SG4 run on AlIr3 in I4/mcm, #140, (001)-plane biaxial strain: -1% finished: cell volume per atom = 14 Å^3/atom
rMS-RPBEl run on ordered FeSi0.25Ge0.75 in Cm, #8, spin polarization neglected finished: electronic density of states near the Fermi level (within about 0.4 eV) = 1.088 states/eV per atom
TM run on PtIrGe2Si2 in R-3m, #166, (0001)-plane biaxial strain: -1.2% finished: electronic density of states near the Fermi level (within about 0.2 eV) = 0.216 states/eV per atom
GGA-PBEsol run on CoNi2 in C2/m finished: magnetic moment per atom = 1.0 μ_B/atom
GGA-PBEsol run on PtNi in Amm2, #38 finished: formation energy = 0.0 eV atom⁻¹ [measured: PtNi (P4/mmm): formation enthalpy -19 kJ/mol (298 K, calorimetry)]
MACE-MPA-0 (machine-learned potential) run on MoO2 in Pa-3, #205 finished: longitudinal acoustic velocity (polycrystalline average) = 7.643 km/s, transverse acoustic velocity vT in polycrystalline form = 3.766 km/s, Debye temperature from elastic constants = 560.5 K
HSE06 hybrid DFT run on TiK2Br4I2 in C2/m, #12, under 3 GPa finished: strong optical absorption onset E_onset at 10 μm⁻¹ = 2.353 eV, R(589 nm) = 20.34 %, 589 nm refractive index = 2.643, extinction coefficient at 589 nm = 0.025, 193 nm refractive index = 2.028, extinction coefficient at 193 nm = 0.469
PBEsol+DMFT run on PtCo2PdGe2 in Amm2, #38, under 1.5 GPa finished: maximum long-time d-shell magnetic moment in the paramagnetic phase = 0.738 μ_B, instantaneous d-shell moment (maximum over sites) = 1.536 μ_B, quasiparticle mass enhancement = 2.380
GGA-PBEsol run on ordered NaMg0.5Hg0.5F3 in R3, #146, ordered R3 structure with 46% unlike-atom pairs finished: formation energy = -2.6 eV atom⁻¹
r2SCAN meta-GGA run on ordered Zr0.5Ti1.5CoNiGe2 in Pm, #6 finished: a-axis lattice constant = 6.322 Å, unit-cell parameter b = 3.770 Å, c-axis lattice parameter = 7.102 Å, theoretical density = 7.461 g cm⁻³, nearest-neighbor distance averaged over all atoms = 2.450 Å, angle between the a and c axes of the conventional cell = 90.31 degrees
r2SCAN meta-GGA run on La6UO12 in R-3, +0.5% biaxial strain in the (0001) plane finished: relative change in the (0001) interplanar spacing = -0.379 %
PBEsol+SOC run on VMoMnGe in F-43m (remark: not the ground state; doubtful) finished: electronic density of states near the Fermi level (within about 0.2 eV) = 0.827 states/eV per atom, maximum site-projected spin moment = 1.884 μ_B, maximum on-site orbital magnetic moment (absolute value) = 0.042 μ_B